{"formula": "ZrSiO4", "sg": "P21/m", "xc": "SevenNet-l3i5 (machine-learned potential)", "atomic volume [Å^3/atom]": 11.1, "lab value": "ZrSiO4 (I41/amd): volume 10.94 Å³/atom (diffraction)"}
{"formula": "RuMo3Si8", "sg": "Cmmm", "xc": "PBEsol", "lattice parameter a [Å]": 6.838, "b [Å]": 14.81, "lattice parameter c [Å]": 3.537, "density [g/cm^3]": 5.690, "⟨dNN⟩ [Å]": 2.481, "shortest Si–neighbor distance in the first coordination shell [Å]": 2.454}
{"formula": "ordered Sc0.6In0.4N", "sg": "I4/mmm, no. 139", "case": "under biaxial strain of -2% in the (001) plane", "xc": "PBE", "atomic volume [Å^3/atom]": 11.8}
{"formula": "RhPt", "sg": "R-3m", "case": "-0.8% biaxial strain in the (0001) plane", "xc": "PET-MAD-S 1.6 (machine-learned potential)", "atomic volume [Å^3/atom]": 14.4}